trigonal Al4C2SeS (P3m1, trigonal) by HSE06 → calculated direct band gap 3.95 eV
TiO2-II (Pbcn) by HSE06 → calculated direct band gap 4.25 eV [measured: TiO2 (anatase, I41/amd): smallest direct gap 3.5 eV]
cubic AgIn5S8 (F-43m, cubic) by HSE06 → calculated direct band gap 1.03 eV, calculated fundamental gap including spin–orbit effects 0.97 eV, density ρ 4.85 g/cm^3, energy relative to competing phases -3 meV atom⁻¹ [measured: Ag0.5In2.5S4 (alloy, spinel, Fd-3m): density 4.92 g/cm³ (X-ray density); AgIn5S8 (alloy, Fd-3m): band gap 1.9 eV (20 K, optical absorption edge)]
tetragonal Tb2Hf2O5Se2 (I4/mmm, tetragonal) by r2SCAN (remark: 4f levels left out) → calculated direct band gap 2.56 eV
monoclinic Ba7B4S13 (C2/c, monoclinic) by HSEsol → calculated direct band gap 3.33 eV, density ρ 3.91 g/cm^3, energy relative to competing phases -12 meV atom⁻¹
wurtzite beryllium telluride by HSE06 → calculated direct band gap 3.55 eV, density ρ 5.08 g/cm^3 [measured: BeTe (F-43m): smallest direct gap 4.1 eV (298 K), density 5.09 g/cm³]
monoclinic Tl3P11 (Cm, monoclinic) by HSEsol → calculated direct band gap 1.10 eV, density ρ 4.76 g/cm^3
Ba2HgI6 (P21/c) by HSE06 → calculated direct band gap 2.61 eV, calculated fundamental gap including spin–orbit effects 2.47 eV
monoclinic SrFeTeO6 (C2, monoclinic) by HSE06 → calculated direct band gap 2.20 eV
bridgmanite (MgSiO3) (Pnma) by HSE06 → calculated direct band gap 8.04 eV [measured: MgSiO3 (enstatite, Pbca): band gap 8.8 eV (300 K, normal-incidence specular reflectance)]
trigonal BaCu2GeSe4 (P3121, trigonal) by r²SCANh → calculated direct band gap 1.56 eV, density ρ 5.43 g/cm^3, energy relative to competing phases -18 meV atom⁻¹ [measured: band gap 1.88 eV (powder); BaCu2GeSe4 (trigonal, P31): density 5.451 g/cm³ (from X-ray cell)]
tetragonal SrTe2 (I4/mcm, tetragonal) by rev-vdW-DF2 → calculated direct band gap 1.28 eV
orthorhombic La3ScS6 (Pnnm, orthorhombic) by HSE06 → calculated direct band gap 1.29 eV, density ρ 4.63 g/cm^3
Na2Mn3O7 (P-1) by HSE06 → calculated direct band gap 3.48 eV
trigonal hafnium(IV) sulfide (P-3m1, trigonal) by HSE06 → calculated direct band gap 2.87 eV
monoclinic CuInTeS (Cc, monoclinic) by r²SCANh → calculated direct band gap 1.07 eV, calculated fundamental gap including spin–orbit effects 1.00 eV, density ρ 5.54 g/cm^3, energy relative to competing phases 27 meV atom⁻¹